With PBEsol, we obtain for cubic Sr₂VReS₆ (Fm3̄m) a density of states within about 0.2 eV of the Fermi level of 0.525 states/eV per atom, a spin polarisation near the Fermi level of 23.86 %, a shear modulus (Hill average) of 29.10 GPa, a Young's modulus (Hill average) of 78.92 GPa, an elastic constant C11 of 123.1 GPa and an elastic constant C12 of 75.36 GPa.
Calculations on PdNiTe4 (P2/m) with PBE+D3(BJ) yield a theoretical band gap of 0.00 eV.
Calculations on Fe3NiB4 (Cm) with PBE yield a lattice constant a of 5.765 Å, a lattice constant b of 5.972 Å, a lattice constant c of 3.965 Å, a density of 7.031 g/cm³, a mean distance to the nearest neighbour of 1.964 Å and a β of the conventional cell of 111.2 °.
In experiments on unstrained Ca2Cu6P5 (I4/mmm), a = 4.015, c = 24.657 Å. Calculations on tetragonal Ca₂Cu₆P₅ (I4/mmm) (biaxially strained by -1% in the (001) plane) with PBE yield a lattice constant a of 3.973 Å, a lattice constant c of 24.86 Å, a density of 5.215 g/cm³, a mean distance to the nearest neighbour of 2.441 Å, a shortest distance from Ca to its first shell of neighbours of 3.008 Å and a longest distance from Ca to its first shell of neighbours of 3.195 Å.
In the lab, RuAl (Pm-3m) shows a volume of 13.39 Å³/atom (diffraction). Calculations on B2 RuAl with r2SCAN yield a volume of 13.3 Å³/atom.
With rSCAN, we obtain for rhombohedral Sn₂ZrTiO₆ (R3m) (remark: doubtful: it includes the strain energy of another functional's geometry) an energy relative to the P4/mmm structure of -152.6 meV/atom.
When CdZn3Se4 (alloy, F-43m) is measured, the band gap is 2.46 eV (film, 15 K, photoluminescence). Calculations on orthorhombic CdZn₃Se₄ (Pmm2) (biaxially strained by +1.2% in the (100) plane) with HSE06@PBE yield a theoretical smallest direct gap of 1.637 eV.
With PBEsol, we obtain for orthorhombic MgCdHF₃ (Cmcm) a lattice constant a of 6.932 Å, a lattice constant b of 6.487 Å, a lattice constant c of 6.668 Å, a density of 4.314 g/cm³, a mean distance to the nearest neighbour of 1.898 Å and a shortest distance from H to its first shell of neighbours of 1.781 Å.
With MACE-MPA-0 (machine-learned potential), we obtain for trigonal HfNb₂C₂Si (P3m1) a shear modulus (Hill average) of 84.94 GPa, a Young's modulus (Hill average) of 222.6 GPa, an elastic constant C11 of 336.6 GPa, an elastic constant C12 of 128.0 GPa, an elastic constant C13 of 142.8 GPa and an elastic constant C33 of 267.5 GPa.
With r2SCAN, we obtain for vacancy-ordered double perovskite Cs₂TeCl₆ (at a pressure of 3 GPa) a static permittivity of 6.4.
When unstrained YN (Fm-3m) is measured, the band gap is 1.5 eV. Calculations on rocksalt YN (uniaxial [110] strain of -4.5%, laterally clamped) with r2SCAN yield a theoretical band gap of 0.28 eV.
With PBEsol, we obtain for rhombohedral Mg₂Cd₃O₅ (R3m) a mean electron mass of 0.12 m_e.
Calculations on orthorhombic Ge₂CO₆ (C222) (at a pressure of 2.5 GPa) with PET-OMat-S+D3(BJ) (machine-learned potential) yield a volume of 12.9 Å³/atom.
Calculations on B20 CoSi (P2₁3) (biaxially strained by -3% in the (001) plane, cell otherwise fixed) with PBEsol0 (remark: doubtful: the step to a band edge, which was taken from another method's bands, may not hold here) yield a theoretical smallest direct gap of 0.871 eV.
Calculations on In3AlP4 (P-43m) with r2SCAN yield a lowest optical phonon at the zone centre (negative if imaginary) of 70.09 cm⁻¹.
Calculations on rhombohedral Bi with PBE (remark: doubtful) yield a density of states within about 0.4 eV of the Fermi level of 0.187 states/eV per atom.